Q: What does DFT-r2SCAN give for Sr5Ca2 (C2/c)?
A: The cell volume per atom is 52.8 Å³ per atom.

Q: What does DFT-HSE06 give for tetragonal CaPb$_4$Te$_4$Se (I4/m)?
A: The cell volume per atom is 33.2 Å³ per atom.

Q: What does r2SCAN-L give for tetragonal MoW$_5$Si$_2$ (P$\bar{4}$m2)?
A: The cell volume per atom is 15.0 Å³ per atom.

Task: estimate the SevenNet-0 (machine-learned potential) result for monoclinic SiC$_3$O$_8$ (C2).
Answer: cell volume per atom 10.4 Å³ per atom

Q: What does DFT-r2SCAN give for ReAu5 (Amm2)?
A: The cell volume per atom is 17.1 Å³ per atom.

Task: estimate the PET-MAD-S 1.6 (machine-learned potential) result for InHf3Zr2N4 (Cm).
Answer: cell volume per atom 14.6 Å³ per atom

Q: What does DFT-HSE06 give for monoclinic HfNbCrN$_3$ (C2/m) (remark: not the ground state; doubtful)?
A: The cell volume per atom is 10.6 Å³ per atom.

Task: estimate the DFT-r2SCAN result for SnGe6Se3S2Te2 (Imm2).
Answer: cell volume per atom 24.8 Å³ per atom

Task: estimate the EAM (force field) result for triclinic Pt$_3$Au$_2$Cu$_2$ (P$\bar{1}$).
Answer: cell volume per atom 14.3 Å³ per atom

Q: What does DFT-r2SCAN give for orthorhombic ScZrGa$_4$ (Imm2)?
A: The cell volume per atom is 17.5 Å³ per atom.

Task: estimate the DFT-r2SCAN result for tetragonal Fr$_2$NiF$_4$ (I4/mmm).
Answer: cell volume per atom 25.4 Å³ per atom

Task: estimate the SevenNet-0 (machine-learned potential) result for monoclinic AuAg$_2$Sn$_4$ (C2/m) (remark: doubtful: it relaxed to a cell whose proportions differ from the given one's by over 8%).
Answer: cell volume per atom 24.0 Å³ per atom

Q: What does DFT-r2SCAN give for orthorhombic Cu$_2$Pd$_3$O$_8$ (Imm2)?
A: The cell volume per atom is 11.4 Å³ per atom.

Q: What does PET-MAD-S 1.6 (machine-learned potential) give for tetragonal TiVSi (P4/nmm)?
A: The cell volume per atom is 14.4 Å³ per atom.

Task: estimate the MACE-MPA-0 (machine-learned potential) result for cubic K$_2$NaCrF$_6$ (Fm$\bar{3}$m).
Answer: cell volume per atom 15.3 Å³ per atom
Experimentally, K2NaCrF6 (Fm-3m) has a volume of 14.17 Å³/atom (293 K, diffraction).

Q: What does PET-OMat-S (machine-learned potential) give for tetragonal MgZr$_3$Co$_2$ (P4/mmm)?
A: The cell volume per atom is 18.4 Å³ per atom.

Q: What does DFT-r2SCAN give for monoclinic BaSb$_2$P (C2/m)?
A: The cell volume per atom is 32.7 Å³ per atom.

Q: What does DFT-r2SCAN give for Rb2Al2SeS3 (Pm)?
A: The cell volume per atom is 32.5 Å³ per atom.

Q: What does DFT-r2SCAN give for rhombohedral PbSnSe$_2$ (R$\bar{3}$m)?
A: The cell volume per atom is 28.4 Å³ per atom.

Q: What does DFT-r2SCAN give for tetragonal Mg$_2$Cd$_3$Se$_2$Te$_3$ (I$\bar{4}$m2)?
A: The cell volume per atom is 32.0 Å³ per atom.

Task: estimate the DFT-PBEsol result for orthorhombic BaPb$_2$ (Pnma).
Answer: cell volume per atom 35.6 Å³ per atom

Task: estimate the WC result for rhombohedral Zn$_3$TlInSe$_6$ (R3).
Answer: cell volume per atom 25.7 Å³ per atom

Q: What does DFT-PBEsol give for orthorhombic Ga$_3$AlPAs$_3$ (Pmm2)?
A: The cell volume per atom is 22.1 Å³ per atom.

Task: estimate the DFT-PBEsol result for Nb2VCr (Cmmm).
Answer: cell volume per atom 14.8 Å³ per atom

Q: What does DFT-r2SCAN give for Ta2Nb9 (C2/m)?
A: The cell volume per atom is 18.0 Å³ per atom.

Q: What does SevenNet-l3i5 (machine-learned potential) give for Mo2CoRh3Cu2 (C222)?
A: The cell volume per atom is 13.5 Å³ per atom.

Q: What does OFR2 give for Be2GeSiAs4 (I-4)?
A: The cell volume per atom is 19.3 Å³ per atom.

Q: What does PET-OMat-S (machine-learned potential) give for tetragonal ScAuAg (I4mm)?
A: The cell volume per atom is 18.8 Å³ per atom.

Task: estimate the DFT (LDA) result for monoclinic Sn$_2$GeTe$_3$Se (Cm).
Answer: cell volume per atom 28.8 Å³ per atom

Q: What does SG4 give for tetragonal Ta$_2$MoZn$_2$ (P4/mbm)?
A: The cell volume per atom is 15.5 Å³ per atom.

Task: estimate the MACE-MPA-0 (machine-learned potential) result for cubic Fe$_4$Ir$_4$Mn$_4$Al$_3$Ga (P$\bar{4}$3m).
Answer: cell volume per atom 13.5 Å³ per atom

Task: estimate the MACE-MPA-0 (machine-learned potential) result for trigonal CdZnS$_2$ (P3m1).
Answer: cell volume per atom 23.1 Å³ per atom